{"compound": "tin selenide (SnSe2)", "space_group": "R-3m, no. 166", "method": "r2SCAN+rVV10", "volume [Å³/atom]": 27, "experiment": "SnSe2 (P-3m1): volume = 25.74 Å³/atom (diffraction)"}
{"compound": "scandium titanium oxide (Sc6Ti2O13)", "space_group": "Amm2, no. 38", "method": "r2SCAN", "largest coupling of a longitudinal thickness vibration [%]": 0.6, "largest longitudinal piezoelectric strain coefficient [pC/N]": 4.0, "largest longitudinal piezoelectric stress coefficient [C/m²]": 0.54, "largest transverse coefficient e31,f of a clamped film [C/m²]": 0.41, "largest longitudinal piezoelectric voltage coefficient [mV m/N]": 20.1, "largest harvesting figure e31,f²/ε [GPa]": 1.3}
{"compound": "lutetium magnesium chromium oxide (LuMgCrO4)", "space_group": "Imma, no. 74", "method": "r2SCAN", "formation energy [eV/atom]": -3.0}
{"compound": "Ca3Al2Ge3O12 garnet", "method": "DD-r2SCANH with spin-orbit coupling", "computed band gap [eV]": 7.4, "experiment": "optical gap = 6.0 eV (garnet, approximate, absorption edge near 210 nm, diffuse reflectance)"}
{"compound": "CuIn4N4", "space_group": "P-6m2", "method": "r2SCAN", "volume [Å³/atom]": 17}
{"compound": "Ti5Si3C (11-22) surface", "space_group": "P6_3/mcm, no. 193", "method": "r2SCAN", "work function [eV]": 3.8}
{"compound": "praseodymium rhenium aluminum carbide (PrRe2Al2C)", "space_group": "P4/mmm, no. 123", "system": "(001) slab, another cut", "method": "r2SCAN", "work function [eV]": 2.9}
{"compound": "KZn4As2P", "space_group": "P4/mmm, no. 123", "method": "HSE06", "remark": "or more", "electron mass in HSE06, in the heaviest direction [mₑ]": 50}